DFT results

In the lab, MgSiO3 (enstatite, Pbca) shows a band gap of 8.8 eV (300 K, normal-incidence specular reflectance). At the PBE0@PBE level, MgSiO3 (C2/m) shows a calculated band gap of 7.31 eV.
At the PBE level, Li2SrNb2O7 (I4/mmm) (+1% biaxial strain in the (001) plane) shows a calculated smallest direct gap of 1.941 eV.
At the r2SCAN level, InVGe2 (R3m) (remark: doubtful: it includes the strain energy of another functional's geometry) shows an energy of formation of 0.33 eV/atom.
At the PBEsol level, a sheet of GaTe (+1.2% biaxial strain in its plane) (remark: without LO-TO splitting) shows a top optical phonon of 280 cm-1.
At the GFN1-xTB (tight binding) level, hexagonal ordered Si0.5Sn0.5 (#186) shows a volume of 27.5 Å³/atom.
At the PBE+U level, monoclinic Sr2Ca2Mn9O17 (#5) shows a largest spin moment on one atom of 4.440 μB.
At the MACE-MPA-0+D3(BJ) (machine-learned potential) level, tetragonal PbSb2Nb2O9 (#139) shows a lowest optical phonon at the zone centre (negative if imaginary) of -126.1 cm⁻¹.
At the PBE level, a freestanding sheet of tin(II) selenide (biaxially strained in plane by +2%) shows a calculated smallest direct gap of 0.960 eV.
According to revPBE, tetragonal ordered Hf0.5Zr0.5O2 (#115) (ε_[001] = +2.4%, uniaxial) has a volume of 11.8 Å³/atom.
At the PBE+D3(BJ) level, orthorhombic GaB3N2P2 (#44) (ε_biax = +1.6% in the (010) plane, all other strains zero) shows a mean distance to the nearest neighbour of 1.716 Å, a shortest distance from N to its first shell of neighbours of 1.442 Å and a longest distance from N to its first shell of neighbours of 1.684 Å.
At the PBEsol level, alpha-lithium gallium oxide (ε_[0001] = -0.5%, uniaxial) shows a mean transverse strain of 0.054 %.
According to MACE-MPA-0 (machine-learned potential), SnCSiO6 (P2) has an energy of formation of -1.75 eV/atom.
According to PBEsol, tetragonal ordered Cs0.5Rb0.5BaCl3 (#123) has an energy of formation of -2.27 eV/atom.
In experiments on unstrained Al2O3 (α, R-3c), the band gap is 8.7 eV (single crystal). According to PBEsol, theta-aluminium oxide (#12) (ε_[010] = -0.5%, uniaxial) has a calculated smallest direct gap of 4.628 eV.
Measurements on unstrained SiC (24-layer polytype, R3m) find a volume of 10.37 Å³/atom (diffraction). At the MACE-MPA-0 (machine-learned potential) level, 24R-carborundum ((0001) in-plane biaxial strain of +2.4%) shows a volume of 11.0 Å³/atom.
According to LDA, hexagonal Cs3AgO (#194) (remark: doubtful) has a hole mass (harmonic mean over directions) of 6.889 m_e.
At the PBE level, trigonal Ru2NiGe2Si (#156) (external pressure of 3 GPa) shows a density of states within about 0.2 eV of the Fermi level of 0.960 states/eV per atom.
According to r2SCAN, B2 CoFe (#221) (ε_[110] = -3%, uniaxial) (remark: without LO-TO splitting) has a top optical phonon of 295 cm-1.
At the HSE06@PBE level, NaLiB2F8 (Amm2) (+1% biaxial strain in the (010) plane, other dimensions held) shows a calculated band gap of 10.36 eV.
According to PBE, rhombohedral Li4AgCuBi2 (#160) has a density of 6.827 g/cm³, a mean distance to the nearest neighbour of 2.845 Å, a lattice constant a of 4.735 Å, a lattice constant c of 23.19 Å and a mean distance from the Bi site to its 14 nearest neighbours of 3.094 Å.
At the PET-OMAD-S (machine-learned potential) level, hexagonal Hf2NbMoN4 (#187) shows a lowest optical phonon at the zone centre (negative if imaginary) of 82.79 cm⁻¹.
According to r2SCAN, tetragonal Cs2SiBrI5 (#107) has a volume of 42.1 Å³/atom.
At the PBEsol level, tetragonal La2MnSb4 (#115) (strained +1.8% in shear between [100] and [001]) shows a net moment of 0.00 μB/atom.
According to PBE, MnSO4 (Cmcm) (no spin) (remark: doubtful: it includes the strain energy of another functional's geometry) has an energy relative to the ferromagnetic start of 2872 meV per Mn atom.